{"compound": "AuCd4", "space_group": "#87", "system": "in the AuAg4 lattice", "method": "DFT (LDA)", "calculated E_gap [eV]": 0.00}
{"compound": "ScCsSe2O8", "space_group": "#164", "system": "in the ScTlSe2O8 lattice", "method": "hybrid DFT (HSE06)", "calculated E_gap [eV]": 5.87}
{"compound": "CrRuFe2", "space_group": "#123", "method": "BEEF-vdW", "remark": "doubtful", "calculated E_gap [eV]": 0.00}
{"compound": "C7H3F2P", "space_group": "#11", "method": "HSE06+D3(BJ)", "remark": "doubtful: the cell isn't fully relaxed", "calculated E_gap [eV]": 3.41}
{"compound": "Sr3Al3Si2NbO14", "space_group": "P321", "method": "DD-r2SCANH", "calculated E_gap [eV]": 7.25}
{"compound": "ordered SnS0.2Se0.6Te0.2", "space_group": "#107", "method": "SCAN", "calculated E_gap [eV]": 0.16}
{"compound": "Mn2Fe3In4", "space_group": "#164", "system": "at a pressure of 12 GPa", "method": "hybrid DFT (HSE06)", "calculated E_gap [eV]": 0.00}
{"compound": "Ga2TeS", "space_group": "R3m", "system": "-2% uniaxial strain along [1-100]", "method": "rMGGAC", "calculated E_gap [eV]": 1.69}
{"compound": "Hf4ZrS8Te2", "space_group": "C2/m", "method": "HSE06+D3(BJ)", "calculated E_gap [eV]": 0.41}
{"compound": "Ca2ScBiO6", "space_group": "#225", "system": "in the Sr2ScBiO6 lattice", "method": "hybrid DFT (HSE06)", "calculated E_gap [eV]": 3.86}
{"compound": "Sr3Zn", "space_group": "P4/mmm", "method": "DFT (r2SCAN)", "calculated E_gap [eV]": 0.00}
{"compound": "CoCu3In2", "space_group": "#8", "method": "DFT-PBEsol", "calculated E_gap [eV]": 0.00}
{"compound": "AuGa4Sb", "space_group": "#166", "method": "hybrid DFT (HSE06)", "calculated E_gap [eV]": 0.00}
{"compound": "ZrMn2P2", "space_group": "#139", "method": "PBEsol+DMFT", "calculated E_gap [eV]": 0.00}
{"compound": "Ca2LaInS4", "space_group": "#10", "system": "biaxially strained by -2.4% in the (001) plane", "method": "mBJ", "calculated E_gap [eV]": 0.20}
{"compound": "MnRh5Cu2", "space_group": "I4/mmm", "method": "PBEsol+DMFT", "calculated E_gap [eV]": 0.00}
{"compound": "zirconium(IV) sulfide", "space_group": "#186", "method": "HSE06+D3(BJ)", "calculated E_gap [eV]": 1.50, "observed": "ZrS2 (1T octahedral layered, P-3m1): band gap = 1.68 eV"}
{"compound": "CdSb2", "space_group": "#205", "method": "HSEsol", "calculated E_gap [eV]": 0.00}
{"compound": "BaSrFe2O6", "space_group": "P4/mmm", "system": "spins up-up-down", "method": "hybrid DFT (HSE06)", "calculated E_gap [eV]": 0.00}
{"compound": "ordered In0.5Al0.5Se", "space_group": "#15", "method": "DFT (r2SCAN)", "calculated E_gap [eV]": 0.60}
{"compound": "cubic double perovskite Ba2BiTaO6", "method": "HSE06@PBE", "calculated E_gap [eV]": 3.79, "observed": "Ba2BiTaO6 (R-3): band gap = 3.2 eV (film, 40 nm, optical absorption)"}
{"compound": "NbS2", "space_group": "P63/mmc", "system": "-3% uniaxial strain along [11-20]", "method": "GFN1-xTB (tight binding)", "remark": "doubtful: it relaxed to a cell whose proportions differ from the given one's by over 8%", "calculated E_gap [eV]": 0.00, "observed": "unstrained NbS2 (phase not stated): band gap = 0 eV (a metal, no gap)"}
{"compound": "SmCuO2", "space_group": "#166", "method": "hybrid DFT (HSE06)", "calculated E_gap [eV]": 0.00}
{"compound": "tin(IV) selenide", "space_group": "#166", "method": "rev-vdW-DF2", "remark": "doubtful: the gap is so narrow that the bands may be crossed or inverted", "calculated E_gap [eV]": 0.02, "observed": "SnSe2 (CdI2 type (C6), P-3m1): band gap = 1.0 eV (indirect)"}
{"compound": "ordered BaMg0.75Zn0.25", "space_group": "#123", "system": "biaxially strained by -1.2% in the (001) plane", "method": "r2SCAN+SOC", "calculated E_gap [eV]": 0.00}
{"compound": "Hf3FeIr2", "space_group": "#123", "system": "in the Hf3FeCo2 lattice", "method": "PBEsol+DMFT", "calculated E_gap [eV]": 0.00}
{"compound": "Cu4Ag2PdIn3Sn2", "space_group": "#6", "method": "DFT (r2SCAN)", "calculated E_gap [eV]": 0.00}
{"compound": "Ir7Sn", "space_group": "Fm-3m", "system": "on the lattice of Ir7Al", "method": "hybrid DFT (HSE06)", "calculated E_gap [eV]": 0.00}
{"compound": "ditantalum silicide", "space_group": "#140", "system": "under uniaxial strain of +0.8% in the [110] direction", "method": "vdW-DF3-opt1", "calculated E_gap [eV]": 0.00, "observed": "unstrained Ta2Si (I4/mcm): band gap = 0 eV (metallic, no gap)"}
{"compound": "Pb5CdSeTe5", "space_group": "#156", "method": "HSE03", "calculated E_gap [eV]": 1.02}
{"compound": "Cd4Mg3S6Se", "space_group": "#160", "method": "hybrid DFT (HSE06)", "calculated E_gap [eV]": 2.15}
{"compound": "C4HClN2S2", "space_group": "#14", "method": "HSEsol", "calculated E_gap [eV]": 2.34}